Calculated properties

At the vdW-DF2 level, Ga4 S3 Te1 (P3m1) (-2.25% equibiaxial strain in (0001)) (remark: without LO-TO splitting) shows a highest zone-center phonon of 313 cm-1.
According to r2SCAN, Al3 In1 P4 (Pmm2) (in the unit cell of InAl3As4) (remark: without LO-TO splitting) has a highest zone-center phonon of 388 cm-1.
At the PBEsol+D3(BJ) level, SrCO3 (R3m) (+2% uniaxial strain along [1-100], other dimensions held) (remark: without LO-TO splitting) shows a highest zone-center phonon of 1436 cm-1. In the lab, unstrained SrCO3 (Pnma) shows a highest zone-centre phonon of 1546 cm⁻¹ (298 K, Raman spectroscopy).
At the r2SCAN level, Al2 As1 Ga2 P3 (P3m1) (remark: without LO-TO splitting) shows a highest zone-center phonon of 451 cm-1.
According to r2SCAN, Heusler TaNi2Al (remark: without LO-TO splitting) has a highest zone-center phonon of 307 cm-1.
According to PET-OMAD-S (machine-learned potential), C (Fd-3m) (+2.25% shear strain between [001] and [110]) (remark: without LO-TO splitting) has a highest zone-center phonon of 1325 cm-1. Measurements on unstrained C (diamond, Fd-3m) find a highest zone-centre phonon of 1332 cm⁻¹ (single crystal, T2g, Raman).
At the CHGNet 0.3.0 (machine-learned potential) level, manganese(II) orthovanadate (Mn3V2O8) (P-1) (remark: without LO-TO splitting) shows a highest zone-center phonon of 749 cm-1.
At the HSE06+D3(BJ) level, MgPt3S8 (R-3m) (remark: without LO-TO splitting) shows a highest zone-center phonon of 375 cm-1.